Computed values

Experiment gives SmFeO3 (Pnma) a bulk modulus of 183 GPa (orthorhombic perovskite, powder, synchrotron XRD in diamond anvil cell). r2SCAN+U gives orthoferrite SmFeO₃ a bulk modulus of 190 GPa.